Within r2SCAN+rVV10, RbWF6 in R-3 is found to have a volume of 15.1 Å3/atom.
Within r²SCAN, 4H-carborundum is found to have a volume of 10.3 Å3/atom. Experimentally, SiC (R3m) has a volume of 10.35 Å³/atom (diffraction).
orthorhombic ordered In0.25Al0.75Sb in Pmm2 (+1.6% uniaxial strain parallel to [100]) was studied in r2SCAN+D4, where its volume equals 30.7 Å3/atom.
Ta3Nb3Pt2 in R32 was studied in SevenNet-0 (machine-learned potential), where its volume equals 17.6 Å3/atom.
Within HSE, orthorhombic KRbZnSe2 (potassium rubidium zinc selenide) in Ima2 is found to have a volume of 31.4 Å3/atom.
orthorhombic Na2MgCl4 (sodium magnesium chloride) in Cmmm was studied in DFT-LDA, where its volume equals 22.1 Å3/atom.
Within MACE-MPA-0 (machine-learned potential), monoclinic Li3Tl2Br5 (lithium thallium bromide) in C2/m (-0.5% biaxial strain parallel to (001)) is found to have a volume of 29.1 Å3/atom.
Within HSE, orthorhombic Y2Mn2CoRuGe4 in C222 is found to have a volume of 17.7 Å3/atom.
Within PET-OMAD-S (machine-learned potential), orthorhombic intermetallic ReIr5 in Cmmm (-1.5% biaxial strain parallel to (001)) is found to have a volume of 13.9 Å3/atom.
cubic intermetallic TiNiCuZn in F-43m was studied in r2SCAN+rVV10, where its volume equals 12.5 Å3/atom.
orthorhombic intermetallic Ti6Mn3Al2Tl in Cmmm was studied in PET-OMat-S (machine-learned potential), where its volume equals 15.3 Å3/atom.
Within GGA-PBEsol, cubic Sr4H5F3 in P-43m is found to have a volume of 16.1 Å3/atom.
rhombohedral KIBr2 in R-3m was studied in r²SCAN, where its volume equals 48.7 Å3/atom.
Within optB86b-vdW, orthorhombic intermetallic HfRh2Zn in Pmmm is found to have a volume of 15.2 Å3/atom.
Within r²SCAN, Ca3MgO4 in Cmmm (+1.6% uniaxial strain along [001]) is found to have a volume of 12.8 Å3/atom.
KNa2ZnH5 in Immm (-1% biaxial strain in the (001) plane) was studied in r2SCAN+D3(BJ)-ATM, where its volume equals 12.4 Å3/atom.
Within LAK, Ca2IrSi in Amm2 is found to have a volume of 24.5 Å3/atom.
rhombohedral ordered Mg0.5Zn0.5O in R3m (-4.5% uniaxial strain parallel to [11-20]) was studied in PET-OMat-S+D3(BJ) (machine-learned potential), where its volume equals 11.8 Å3/atom.
tetragonal Mn2C (manganese carbide) in I4/mcm was studied in HSE (remark: doubtful: it relaxed to a cell whose proportions differ from the given one's by over 8%), where its volume equals 10.9 Å3/atom.
Within r²SCAN, rhombohedral ordered SnS0.25Se0.25Te0.5 in R-3m (at 3 gigapascals) is found to have a volume of 27.4 Å3/atom.
Within HSE, AgBSe2 in Cc (at 4 GPa) is found to have a volume of 20.3 Å3/atom.
Within rMS-RPBEl, LuTi2Ga4 in I4/mmm (+2.4% uniaxial strain along [001]) is found to have a volume of 17.6 Å3/atom.
triclinic NbS2F2 in P-1 (at 4 gigapascals) was studied in HSE06+D3(BJ), where its volume equals 14.8 Å3/atom.
Within MACE-MPA-0 (machine-learned potential), hexagonal intermetallic HfTi2 in P-6m2 is found to have a volume of 18.5 Å3/atom.
tetragonal YCu5Te (yttrium copper telluride) in P4/mmm was studied in r²SCAN (remark: doubtful: two programs disagree under PBEsol), where its volume equals 17.5 Å3/atom.
rhombohedral BaSeSO6 in R3 was studied in HSE06+D3, where its volume equals 22.8 Å3/atom.
Within r²SCAN, chalcopyrite silver aluminium diselenide (+1% uniaxial strain parallel to [100]) is found to have a volume of 24.7 Å3/atom. Experiment gives unstrained AgAlSe2 (I-42d) a volume of 23.83 Å³/atom (diffraction).
Within HSE, tetragonal KSbTe2 in P4mm is found to have a volume of 39.5 Å3/atom.
Within DFT-LDA, rhombohedral gallium monosulfide (GaS) in R3m (-1.5% biaxial strain parallel to (0001)) is found to have a volume of 20.3 Å3/atom. Experiment gives unstrained GaS (P63/mmc) a volume of 21.57 Å³/atom (diffraction).
Within vdW-DF, tetragonal RbNaS (rubidium sodium sulfide) in P4/nmm is found to have a volume of 29.7 Å3/atom. As measured, it has a volume of 27.78 Å³/atom (diffraction).
Within r2SCAN+SOC, MgAu2Al in P63/mmc is found to have a volume of 17.7 Å3/atom.
Within r²SCAN, trigonal ordered Cd0.75Zn0.25S0.5Te0.5 in P3m1 (at 6 gigapascals) is found to have a volume of 25.9 Å3/atom.